Simulation summary

formula	space group	case	functional	remark	result	experiment
rhombohedral FeScBi2O6	R3	-	PBEsol	-	net magnetic moment μ 0.50 μ_B/atom	-
rhombohedral Sb2SeTe2	R3m	ultrathin sheet, number of layers: 1	HSE06@PBE	-	calculated band gap 1.18 eV	bulk Sb2SeTe2 (alloy, R-3m): band gap = 0.42 eV (98 K, FTIR)
rhombohedral Ge3Si3N8	R3	neutral nitrogen self-interstitial, 28-site supercell	r2SCAN	-	cell spin magnetic moment 1 Bohr magnetons; highest spin moment of any atom 0.332 Bohr magnetons	-
monoclinic Ni5Pd	C2/m	silver replacing nickel (next to 9 Ni and 3 Pd), 1-in-30 replacement	PBEsol	-	substitution energy E_sub 0.74 eV	-
MgZnO2	Pmn21	(100) surface, 6.5 Å film	PBEsol	-	electron affinity 3.57 eV	-
rhombohedral NiPtHf2Ge2	R3m	(11-20) facet, thickness t = 8.4 Å	PBEsol	-	electron affinity 4.09 eV	-
bcc Fe	Im-3m	-	PBEsol	-	net magnetic moment μ 2.20 μ_B/atom	saturation moment per atom = 2.22 μB (bulk)
cubic InN	F-43m	(110) facet, thickness t = 8.9 Å	PBE+D4	-	ionization energy 5.20 eV	-
rhombohedral ZrHf2S6	R-3	ultrathin sheet, number of layers: 1	LDA	-	ionization energy 6.43 eV	-
monoclinic GaIn3Te2Se2	C2	(100) facet, thickness t = 4.1 Å	LDA	-	electron affinity 3.97 eV	-
L10 FeNi	P4/mmm	-	WC	-	net magnetic moment μ 1.56 μ_B/atom	Fe0.5Ni0.5 (alloy, Fm-3m): saturation moment per atom = 1.65 μB (magnetisation)
HfO2	P42/nmc	(100) surface, 5.3 Å film	MS2	-	ionization energy 4.54 eV	-
hexagonal AlSrGe	P-6m2	(11-20) facet, thickness t = 8.6 Å	r2SCAN	-	calculated band gap 0.00 eV	bulk AlSrGe (P-6m2): band gap = 0 eV (a metal, no gap)
cubic Li3NaH4	Pm-3m	neutral lithium-site vacancy, 32-atom supercell, referenced to the pure elements	PET-OMat-S (machine-learned potential)	-	formation enthalpy 2.00 eV	-
fluorite-type CoSi2	Fm-3m	Zn substituting for Co, 1 in 8	PBE	-	substitution energy E_sub 2.36 eV	-
rhombohedral PtTe	R-3m	neutral tellurium-site vacancy, -1% biaxial (0001) strain, 28-atom supercell, Te-rich conditions	PBEsol	doubtful: it includes the strain energy of another functional's geometry	formation enthalpy 2.44 eV	-
InAlPSb	Cm	Hg substituting for In, under +2.25% of biaxial strain in the (11-20) plane (on the ordered crystal's own axes), 11.1% Hg	PBEsol	-	calculated HOMO-LUMO gap 0.000 eV	-
tetragonal Ca4PSbO	I4mm	-	revPBE+D3(BJ)	-	calculated band gap 1.17 eV	-
SnZnSe2	R3m	sheet, 2 layers	PBE+D3(BJ)	doubtful	ionization energy 4.53 eV	-
In4AlP3As2	R3m	-	LDA	-	harmonic mean of the directional hole effective masses 0.095 m₀; modulus of rigidity (Hill average) 33.28 GPa; Young's modulus (Voigt–Reuss–Hill average) 86.01 GPa; C11 119.7 GPa; C12 46.48 GPa	-
orthorhombic Cu2Y	Imma	(100) facet, thickness t = 6.4 Å	PBEsol	-	calculated band gap 0.00 eV	bulk Cu2Y (Imma): band gap = 0 eV (a metal, no gap)
NiTeSe	P3m1	neutral Te vacancy, 27-atom cell, from the pure elements	rev-vdW-DF2	-	formation enthalpy 1.43 eV	-
TiO2(B)	-	-	PBE	-	calculated band gap 2.72 eV	band gap = 3.0 eV (TiO2 (B), n-type)
Ca4AlBi	P4mm	Y substituting for Ca (5-fold site), 1 in 16	LAK	doubtful: it includes the strain energy of another functional's geometry	substitution energy E_sub 0.53 eV	-
monoclinic TaZrS2Se2	Pm	ultrathin sheet, 3 layers thick	rev-vdW-DF2	doubtful	D(E) averaged from about 0.2 eV below to about 0.2 eV above EF 0.405 states/eV per atom	-
4H-SiC	-	antimony replacing silicon (site 1 of 2), 1-in-16 replacement	PBEsol	doubtful: it includes the strain energy of another functional's geometry	substitution energy E_sub 4.85 eV	-
cubic BN	-	(110) facet, thickness t = 3.8 Å	PBEsol	-	average nearest-neighbor distance 1.483 Å; slab thickness between the outermost nuclei 2.611 Å; shortest interatomic distance 1.452 Å	-
orthorhombic InCuPI	I2_12_12_1	palladium replacing copper, Pd doping level: 25%	PBE	-	a-axis lattice constant 5.795 Å; unit-cell parameter b 6.125 Å; c-axis lattice parameter 12.74 Å; average distance from the dopant site to its 2 nearest neighbors 2.292 Å; change in average atomic volume 0.550 %	-
trigonal GeSi8C3	P3m1	neutral carbon-site vacancy (site 1 of 3), 36-atom supercell, referenced to the pure elements	PBE+D3(BJ)	doubtful: it includes the strain energy of another functional's geometry	formation enthalpy -1.47 eV	-
monoclinic TaScS6	Pm	neutral sulfur-site vacancy (site 6 of 6), 32-site supercell	r2SCAN+D3(BJ)	doubtful: the moment doesn't fit the electron count, so bands are partly filled on this k-mesh	calculated widest DOS gap near the Fermi level EF 0.257 eV; calculated HOMO-LUMO gap 0.000 eV	-
SnSi6Ge7	R3	Bi substituting for Ge (site 3 of 3), 1 in 21	r2SCAN	doubtful: it includes the strain energy of another functional's geometry	substitution energy E_sub 1.80 eV	-
orthorhombic GeSiO4	C222_1	(110) facet, thickness t = 10.0 Å	HSE06@PBE	-	calculated band gap 5.48 eV	-